Simulation summary

We ran HSE06 on Sc3Zr3Ru3CuPt2 (space group Imm2, No. 44) and found that its cell volume per atom is 17.2 Å³ per atom.

When Pd2B (space group Pnnm) (-3.6% biaxial strain in the (100) plane) is calculated with r²SCAN (remark: without LO-TO splitting), the highest optical phonon frequency at Γ is 611 cm^-1.

When thallium aluminum hydride (Tl2AlH5) (space group P4/mmm, No. 123) is calculated with SCAN, the formation energy is 0.16 eV atom⁻¹.

We ran LDA on yttrium scandium indium nitride (Y2ScInN4) (space group P4/mmm, No. 123) and found that its formation energy is -1.78 eV atom⁻¹.

We ran HSE06 on intermetallic Ta2V3Co (space group R-3m, No. 166) and found that its C33 is 401.3 GPa, its C44 is 80.78 GPa, its VRH Poisson's ratio is 0.343, its polycrystalline P-wave velocity is 5.547 km s⁻¹, its transverse elastic wave velocity in the polycrystal is 2.709 km s⁻¹ and its θD from elastic constants is 374.8 K.

When germanium disulfide (space group I-42d, No. 122) (-2.4% uniaxial strain parallel to [110]) is calculated with HSE06, the computed smallest direct gap is 3.972 eV, the strain-induced change in total energy is 0.971 meV atom⁻¹ and the uniaxial tensile stress (negative in compression) is -0.514 GPa.

We ran HSE06 on Li2Hg2PSb (space group R3m, No. 160) and found that its cell volume per atom is 21.8 Å³ per atom.

We ran HSE03 on barium gold cadmium germanide (BaAuCdGe2) (space group I-4m2, No. 119) and found that its computed E_gap is 0.00 eV.

When Sr3Se2Te (space group P-3m1, No. 164) is calculated with r²SCAN, the a-axis lattice constant is 4.537 Å, the c lattice constant is 11.15 Å, the mass per unit volume is 4.582 g cm⁻³ and the average nearest-neighbor distance ⟨dNN⟩ is 3.190 Å.

When FePb3SeTe3 (space group R3m, No. 160) is calculated with HSE06 (remark: not the ground state), the net magnetization is 0.50 μ_B/atom.

When tetracobalt nitride (space group Pm-3m, No. 221) (-2% uniaxial strain parallel to [111]) is calculated with PBEsol, the electronic DOS in a window of about ±0.2 eV centered on the Fermi energy is 1.318 states/eV per atom, the spin polarization ratio near the Fermi energy is -78.02 %, the maximum local spin moment is 1.925 μB, the strain-induced change in total energy is 3.036 meV atom⁻¹ and the uniaxial tensile stress (negative in compression) is -4.997 GPa. Experimentally, Co4N (Pm-3m) has an ordered moment of 1.43 μB (film, for Co, 300 K, XMCD).

When intermetallic FePt2Ni (space group P4/mmm, No. 123) is calculated with r²SCAN, the electronic DOS in a window of about ±0.2 eV centered on the Fermi energy is 0.588 states/eV per atom, the mean Fermi speed is 4.276 10⁵ m/s, the spin polarization ratio near the Fermi energy is -52.14 % and the maximum local spin moment is 3.505 μB.

We ran r2SCAN+SOC on intermetallic Pd3Zn (space group I4/mmm, No. 139) and found that its cell volume per atom is 14.5 Å³ per atom.

When Ta6MoW3 (space group Amm2) is calculated with PBEsol, the bulk modulus B is 244 GPa.

We ran PBEsol on cobalt platinum nickel silicide (CoPt2NiSi2) (space group R3m, No. 160) (+1.5% biaxial strain in (0001), no Poisson relaxation) (remark: without LO-TO splitting) and found that its highest optical phonon frequency at Γ is 366 cm^-1.

When zinc chromium fluoride (ZnCrF6) (space group R-3, No. 148) (-1.2% uniaxial strain parallel to [0001]) is calculated with MACE-MPA-0 (machine-learned potential) (remark: without LO-TO splitting), the highest optical phonon frequency at Γ is 570 cm^-1.